Calculated properties

Cs5Ni2Fe3O10 in C2 by r²SCAN+U → ρ_calc 5.06 g/cm³, energy above the lowest-energy combination of other phases 28 meV/atom
Si3PF in Cmc21 by HSE06 → computed minimum direct band gap 1.63 eV
K5Co7O12 in P1 by r²SCAN+U → ρ_calc 3.78 g/cm³
DyPtAu in I4mm, (110)-oriented surface by r2SCAN → vacuum work function 3.68 eV
nickel(II) aluminate (NiAl2O4) in R-3m by r²SCAN+U+rVV10 → computed minimum direct band gap 1.72 eV
NaLaScTaO6 in Pc by r2SCAN → net magnetization 0.00 μ_B/atom
sodium tetrahydridogallate (NaGaH4) in P21/c by r2SCAN → net magnetization 0.00 μ_B/atom
Mg3O2S in C2/m by r²SCAN+rVV10 → ρ_calc 2.77 g/cm³, energy above the lowest-energy combination of other phases 76 meV/atom, crystal binding energy relative to isolated atoms 4.88 eV/atom
Zr3VB8 in P6/mmm by r2SCAN → net magnetization 0.00 μ_B/atom
BiCu3O4 in P21/m by r²SCAN+rVV10 → net magnetization 0.00 μ_B/atom
Sc3O5 in P1 by r2SCAN → energy above the lowest-energy combination of other phases 92 meV/atom, crystal binding energy relative to isolated atoms 6.81 eV/atom
SrMoSiO6 in P1 by r2SCAN → computed band-gap energy 3.60 eV
Rh2RuO6 in P42/mnm, (110)-oriented surface by r2SCAN → vacuum work function 6.23 eV
Ni9O10 in P-1 by r²SCAN+U → cell volume per atom 9.4 Å³/atom
Ti2GeSi in Pmc21, double counting: fixed, bands: r2scan, kelvin: 600 by r²SCAN+DMFT at 600 K with a fixed double counting, paramagnetic → band gap of the paramagnetic state from DMFT 0.0 eV, DMFT mass enhancement 1.16, Sommerfeld coefficient γ per formula unit from DMFT 2.0 mJ/(mol K²), DMFT long-time local moment along one axis in the paramagnetic state, maximum over sites 0.06 μ_B, max. local √⟨m_z²⟩ (DMFT) 1.62 μ_B
CuSb2 in Pa-3 by r²SCAN+rVV10 → ρ_calc 7.73 g/cm³, crystal binding energy relative to isolated atoms 3.15 eV/atom, density of states at the Fermi level 0.388 per eV per atom
B4O3N2 in Fdd2, (111)-oriented surface by r2SCAN → surface formation energy 0.90 J/m2
Hg3O2(TeO3) in P63mc by r²SCAN+rVV10 → computed band-gap energy 0.90 eV
IrZnGa in C2/c by r²SCAN+rVV10 → computed band-gap energy 0.00 eV
Ti3Nb2Mn5 in R-3m by r2SCAN → cell volume per atom 15.0 Å³/atom
La2BiS5 in P21 by r²SCAN+rVV10 → cell volume per atom 23.8 Å³/atom
Fe2GaGe in P4/mmm by r2SCAN → computed band-gap energy 0.00 eV
Hf2SnO6 in P21/c by r²SCAN+rVV10 → ρ_calc 9.12 g/cm³, energy above the lowest-energy combination of other phases 46 meV/atom, crystal binding energy relative to isolated atoms 6.95 eV/atom
Ba3Ni3As4 in Imm2 by r2SCAN → net magnetization 0.00 μ_B/atom
Ru3O8 in Pmna by r2SCAN (remark: the magnetic order is undecided) → net magnetization 0.00 μ_B/atom
chalcopyrite copper iron disulfide by r2SCAN → ρ_calc 4.23 g/cm³, energy above the lowest-energy combination of other phases -39 meV/atom, crystal binding energy relative to isolated atoms 4.16 eV/atom [experiment: density 4.1 g/cm³ (chalcopyrite)]
Ti2Ni4P3 in P-3m1 by r²SCAN+rVV10 → ρ_calc 6.30 g/cm³, energy above the lowest-energy combination of other phases 139 meV/atom, crystal binding energy relative to isolated atoms 5.27 eV/atom, density of states at the Fermi level 0.55 per eV per atom
SrCoAs2O7 in P21/c by r²SCAN+U → G 34 GPa, E 86 GPa
MgMn2Pd3 in Cmme by r2SCAN → computed band-gap energy 0.00 eV
strontium selenogallate (SrGa2Se4) in I422 by r²SCAN+rVV10 → first-step O2 uptake by mass 9.3 %
NbVO5 in Cm by r2SCAN → electronic dielectric permittivity ε_el (r2SCAN meta-GGA) 5.87
trizinc diborate (Zn3(BO3)2) in R-3c by r2SCAN → cell volume per atom 11.5 Å³/atom [experiment: Zn3(BO3)2 (Cc): volume 11.16 Å³/atom (diffraction)]